Task: estimate the r2SCAN meta-GGA result for the (100) surface of Sr2CuWO6 (I4/m) (5.4 Å film).
Answer: magnetization M 0.10 μB/atom

Task: estimate the r2SCAN meta-GGA result for the (11-20) surface of Al1 Co1 Rh2 (P3m1, #156) (6.7 Å thick film).
Answer: magnetization M 0.66 μB/atom

Q: What does DFT (PBEsol) give for the (001) surface of Cr1 Ge2 (Pnma, #62) (12.3 Å thick film)?
A: The magnetization M is 0.30 μB/atom.

Task: estimate the HSE12s result for the (100) surface of Co3 Fe1 Ni2 (C2/m, #12) (10.4 Å thick film) (remark: doubtful: the run may have ended in a false, metastable or unconverged electronic or spin state).
Answer: magnetization M 1.92 μB/atom

Task: estimate the DFT (PBEsol) result for I6 K2 Mn1 (Fm-3m, #225).
Answer: magnetization M 0.35 μB/atom

Q: What does HSE03 give for the (001) surface of Fe1 Ge1 Nb1 (Pnma, #62) (10.5 Å thick film)?
A: The magnetization M is 0.98 μB/atom.

Q: What does HSE06 hybrid DFT give for a thin (11-20)-oriented layer of Ni1 Pd1 (approx. thickness 8 Å, Ru instead of the outermost Pd)?
A: The magnetization M is 1.04 μB/atom.

Q: What does DFT (PBEsol) give for the (11-20) surface of Ge1 Mn2 Rh3 (P-3m1, #164) (6.4 Å thick film)?
A: The magnetization M is 1.41 μB/atom.

Q: What does DFT (PBEsol) give for Co1 Fe3 Pt4 (P4/mmm, #123)?
A: The magnetization M is 1.48 μB/atom.

Task: estimate the DFT (PBEsol) result for the (10-10) surface of Sc2Fe3Si (P63/mmc) (12.7 Å film).
Answer: magnetization M 0.72 μB/atom

Q: What does r2SCAN meta-GGA give for a thin (110)-oriented layer of Au2 Mg1 Mn1 (approx. thickness 9 Å, Al instead of the outermost Mg)?
A: The magnetization M is 1.11 μB/atom.

Task: estimate the r2SCAN meta-GGA result for a thin (100)-oriented layer of Au1 Y1 (approx. thickness 11 Å, Co instead of the outermost Au).
Answer: magnetization M 0.18 μB/atom

Task: estimate the SCAN+rVV10 result for CsTiTe2 (C2/c).
Answer: magnetization M 0.25 μB/atom

Task: estimate the MVS result for a thin (0001)-oriented layer of Co1 Ni2 (parent-cubic {111} orientation, with a thickness of about 12 Å).
Answer: magnetization M 1.15 μB/atom

Q: What does r2SCAN meta-GGA give for VMo2Mn3 (P4/mmm) (remark: doubtful)?
A: The magnetization M is 0.53 μB/atom.

Q: What does HSE06+D3(BJ) give for Ni1 S4 Ta2 (P-3m1, #164)?
A: The magnetization M is 0.25 μB/atom.

Task: estimate the DFT (PBEsol) result for Cu1 F6 Pt1 (R-3, #148).
Answer: magnetization M 0.12 μB/atom

Task: estimate the DFT (PBEsol) result for the (10-10) surface of Ni1 Pd5 (R32, #155) (4.0 Å thick film).
Answer: magnetization M 0.51 μB/atom

Q: What does HSE06 hybrid DFT give for the (10-10) surface of YbFe2 (P63/mmc) (4.3 Å film)?
A: The magnetization M is 1.81 μB/atom.

Q: What does DFT-LDA give for the (100) surface of Cu2 Pu1 Si2 (I4/mmm, #139) (3.9 Å thick film) (remark: not the ground state)?
A: The magnetization M is 1.04 μB/atom.

Task: estimate the HSE06 hybrid DFT result for a thin (001)-oriented layer of Ag2 Al1 Cu3 (approximately 13 Å thick, indexed in the ordered unit cell, with Co on the outermost Ag sites).
Answer: magnetization M 0.32 μB/atom

Q: What does r2SCAN+rVV10 give for the (100) surface of Fe1 Pd1 Pt1 V1 (I-4m2, #119) (3.8 Å thick film)?
A: The magnetization M is 1.49 μB/atom.

Q: What does DFT (PBEsol) give for Mn1 Ni6 Pd1 (P-6m2, #187)?
A: The magnetization M is 0.94 μB/atom.

Task: estimate the HSE06 hybrid DFT result for Fe1 Ni3 (Fmmm, #69).
Answer: magnetization M 1.42 μB/atom
In experiments on Fe1 Ni3 (Pm-3m), the saturation moment per atom is 1.183 μB (magnetic induction).